Simulation summary

| compound | space group | case | expt. | method | remark | volume [Å³/atom] |
|---|---|---|---|---|---|---|
| C2H2O4 (anhydrous oxalic acid) | No. 14 | at 4 gigapascals | C2H2O4 (P21/c) at ambient pressure: volume = 9.70 Å³/atom (228 K, diffraction) | r2SCAN+D3(BJ) | - | 8 |
| WTiSi2C4 | No. 156 | - | - | HSEsol | - | 11 |
| Sr4SbPBr2 | No. 119 | at 4 gigapascals | - | r2SCAN+SOC | - | 31 |
| MnMoN2 | No. 194 | - | - | SevenNet-0 (machine-learned potential) | not the ground state | 10 |
| Sc2InAlN4 | No. 166 | +2% [0001] uniaxial strain | - | r²SCAN | - | 11 |
| Rb2KTlI4 | No. 10 | +1.2% [100] uniaxial strain | - | GGA-PBEsol | - | 45 |
| rock-salt indium monoarsenide | - | (001) biaxial strain, ε = +2% | unstrained InAs (F-43m): volume = 27.79 Å³/atom (diffraction) | PET-OMat-S (machine-learned potential) | - | 24 |
| KMgSbCl6 | No. 149 | - | - | GGA-PBEsol | - | 29 |
| coesite (SiO2) | C2/c | +2.4% biaxial strain in the (100) plane | unstrained SiO2 (C2/c): volume = 11.39 Å³/atom (diffraction) | r²SCAN | - | 12 |
| ZrTaFeAl3 | No. 160 | - | - | PET-OMat-S (machine-learned potential) | - | 16 |
| A15 wolfram | - | (001) biaxial strain, ε = -1.5% | unstrained W (Pm-3n): volume = 16.42 Å³/atom (diffraction) | AM05 | - | 15 |
| MgCdZn2TeS3 | No. 8 | - | - | GGA-PBEsol | - | 23 |
| N (elemental nitrogen) | No. 20 | at 2 gigapascals | - | HSE06+D3 | doubtful: two programs disagree under rVV10 | 17 |
| Hf2TiS3Se3 | P3m1 | - | - | r2SCAN+rVV10 | - | 23 |
| LaAl2Si2 | No. 164 | (0001) biaxial strain, ε = +2% | - | HSE06 | - | 22 |
| Ag2CO3 | P21/m | -1.5% biaxial strain in the (010) plane | unstrained Ag2CO3 (P21/m): volume = 12.57 Å³/atom (diffraction) | PET-OMat-S+D3(BJ) (machine-learned potential) | - | 12 |
| TiNiPd2 | P4/mmm | - | - | TM | - | 14 |
| hexagonal vanadium disilicide | - | - | volume = 12.82 Å³/atom (diffraction) | PET-OMAD-S (machine-learned potential) | - | 12 |
| Y2N | No. 166 | - | - | rVV10 | - | 21 |
| LiScO2 (lithium scandium oxide) | No. 122 | - | - | MACE-MPA-0 (machine-learned potential) | - | 13 |
| YAsTe | P4/nmm | at 4.5 GPa | - | HSE06 | - | 23 |
| NbPd2Al | No. 123 | at 4 gigapascals | - | MACE-MPA-0 (machine-learned potential) | - | 15 |
| InGeTe | No. 166 | - | - | LDA | - | 30 |
| AgAlS2 (silver thioaluminate) | No. 156 | - | volume = 18.14 Å³/atom (diffraction) | r²SCAN | - | 18 |